First-principles data

| crystal | symmetry | system | functional | remark | computed bandgap [eV] | lab value |
|---|---|---|---|---|---|---|
| GeSiO4 | C222_1 | - | HSE06 hybrid DFT | - | 6.32 | - |
| Ge2Sb4Se3Te5 | R3m | - | HSEsol | doubtful: the step to a band edge, which was taken from another method's bands, may not hold here | 0.27 | - |
| Au4NF | P-43m | - | B3LYP | - | 1.10 | - |
| TlAlSSe | R3m | +1.5% biaxial strain in the (0001) plane | DFT (PBEsol) | - | 0.00 | - |
| MoSSe | P-6m2 | - | DFT (PBEsol) | - | 0.65 | MoSSe (P3m1): band gap 1.96 eV (film, 1 layer, 13 K, scanning tunnelling spectroscopy) |
| PbCaFeNbO6 | F-43m | - | LAK | not the ground state | 1.38 | - |
| Ta3Hf2C5 | I4/mmm | - | r2SCAN meta-GGA | - | 0.00 | - |
| 2H-WSSe | - | +2% biaxial strain in the (0001) plane, other dimensions held | HSE06@PBE | - | 1.24 | WSSe (P3m1): optical gap 1.89 eV (film, 1 layer, 4 K, reflectance contrast and photoluminescence) |
| thallium fluoride (TlF) | Fm-3m | - | HSE06@PBE | - | 2.88 | - |
| ZrMn6Sn6 | P6/mmm | - | optB88-vdW | - | 0.00 | - |
| Ga4Al2P3As3 | Cm | +3% uniaxial strain along [010] | mBJ | - | 1.60 | - |
| MnNi3O4 | P2/m | - | DFT (PBEsol) | - | 0.00 | - |